LaSc2Si4 [Immm], -0.5% biaxial strain in the (001) plane by r2SCAN meta-GGA -> mean atomic volume 19.5 Å³ per atom
MgCrFe2B4 [Pmmm] by DFT (PBEsol) -> mean atomic volume 8.9 Å³ per atom
In2Ga2BAs5 [I-4m2] by HSE06 hybrid DFT -> mean atomic volume 22.8 Å³ per atom
Al5N2P2As [I-4m2] by DFT (PBEsol) -> mean atomic volume 16.1 Å³ per atom
Y8P4TeSe3 [Imm2], at 2 GPa by DFT (PBEsol) -> mean atomic volume 22.8 Å³ per atom
CrAu5 [Cmmm], -1.2% uniaxial strain along [010] by PET-OMat-S (machine-learned potential) -> mean atomic volume 17.4 Å³ per atom
FeNi2Te4 [C2/m], +0.5% biaxial strain in the (100) plane by PET-OMat-S (machine-learned potential) -> mean atomic volume 20.3 Å³ per atom
TaW2Mo5 [P4/mmm] by PET-OMat-S (machine-learned potential) -> mean atomic volume 16.1 Å³ per atom
Sn5STe4 [R-3m], -1% biaxial strain in the (10-10) plane by r2SCAN meta-GGA -> mean atomic volume 30.2 Å³ per atom
SnGe2SSe5 [Cm], +2.4% biaxial strain in the (001) plane by rev-vdW-DF2 -> mean atomic volume 24.1 Å³ per atom
C26H18Se2 [P-1], at 2 GPa by DFT-LDA -> mean atomic volume 8.8 Å³ per atom; vs observed: C26H18Se2 (P-1) at ambient pressure: volume 11.06 Å³/atom (292 K, diffraction)
C5H13Cl3N2Mn [P2_1] by HSE06+D3 -> mean atomic volume 11.2 Å³ per atom